Cu3 K1 O4 [#123] by r2SCANh → calculated band gap 1.69 eV
MgAl3SiAs5 [C2221] by r²SCAN → density 3.66 g/cm³, energy above competing phases 15 meV/atom, cohesive energy 3.68 eV/atom
H3 Mn2 N1 S2 [#11] by r²SCAN → magnetic moment 0.00 μB per atom
F6 Pb2 Zn1 [#15] by HSE06 → volume 14.7 Å³ per atom
N2 Pt1 Sr2 [#139] by r²SCAN → calculated least direct gap 0.47 eV
LaIrSi3 [I4mm] by r²SCAN → density 7.60 g/cm³, energy above competing phases -60 meV/atom, cohesive energy 5.91 eV/atom, states at Fermi level 0.31 per eV per atom
BaSr2F6 [P-3m1] by PBE0 → volume 17.5 Å³ per atom
Bi3 Br2 Na1 O4 [#38] by r2SCANh → calculated least direct gap 3.92 eV, density 7.44 g/cm³, energy above competing phases -28 meV/atom
Br2 S3 V4 [#164] by r2SCAN+rVV10 → density 4.50 g/cm³, energy above competing phases 88 meV/atom, cohesive energy 4.78 eV/atom
Rb1 Te4 Tl3 [#97] by r2SCAN+rVV10 → calculated band gap 0.70 eV
O4 V1 W1 [#109] by r2SCAN+U → density 7.57 g/cm³
Ca1 Cs2 I6 Sc1 [#187] by r2SCAN+rVV10 → volume 42.4 Å³ per atom
Mo1 O5 Tl4 [#159] by r²SCAN → formation energy -1.31 eV per atom
double perovskite Sr2ZnMoO6 [#87] by HSE06 → calculated band gap 3.65 eV; vs observed: band gap = 2.7 eV (powder, diffuse reflectance)
Ag1 F2 K1 [#227] by HSE06 → calculated band gap 3.72 eV
CoFe2O2F4 [P42/mnm], transition: Néel by r2SCAN+U fit to orders, mean field → mean-field Néel temperature by the fit to orders 340 K
Ca1 In2 Pt1 Sr4 [#69] by r²SCAN → formation energy -0.57 eV per atom
As1 H3 Lu2 [#164] by r²SCAN → density 9.36 g/cm³, energy above competing phases 55 meV/atom, cohesive energy 4.06 eV/atom
Cs5 Li1 Sb2 [#194] by PBE → volume 52.5 Å³ per atom
magnesium iodide (MgI2) [#166] by r2SCAN+rVV10 → formation energy -1.22 eV per atom; vs observed: MgI2 (P-3m1): formation enthalpy = -364.1 kJ/mol (quoted from a thermochemical compilation)
tripotassium vanadate (K3VO4) [#31] by r²SCAN → density 2.66 g/cm³, energy above competing phases 16 meV/atom, cohesive energy 4.68 eV/atom
F7 Fe1 Na2 Ni1 [#74] by r2SCAN+U → largest atomic moment 4.08 μB, magnetisation 0.25 T, lead of parallel spins over the best other order -40 meV per magnetic atom; vs observed: ordered moment = 4.93 μB (for Fe, 4.2 K, neutron powder diffraction), saturation moment per atom = 0.209 μB (weberite type, single crystal)
Mn3Hf2N4 [Cm] by r²SCAN → largest atomic moment 3.70 μB, magnetisation 0.00 T, size of the spin polarisation at Fermi level 0.0 %, lead of parallel spins over the best other order -236 meV per magnetic atom
perovskite CaTcO3 by HSE06 → magnetic moment 0.00 μB per atom
Ar1 Cu1 F1 [#129] by r2SCAN+D4 → formation energy -0.55 eV per atom
SnTe [R3m] by HSE06 → calculated least direct gap 0.34 eV; vs observed: SnTe (NaCl type, Fm-3m): band gap = 0.18 eV (at L)
beryllium phosphide (Be3P2) [#122], ISPIN = 1 by r²SCAN → formation energy -0.33 eV per atom
Co3 Mn1 N1 [#221], transition: Curie by PBE linear response, mean field → mean-field Curie temperature by linear response 1257 K
Cl3 Cu1 Ni1 [#63] by PBE → formation energy -0.50 eV per atom
C1 Ir1 La1 [#131] by r²SCAN → volume 19.1 Å³ per atom
Cu1 F4 K2 O2 Sr2 [#139] by r²SCAN → formation energy -2.85 eV per atom
Ag1 Lu1 Se2 [#166] by r2SCAN+rVV10 → formation energy -1.33 eV per atom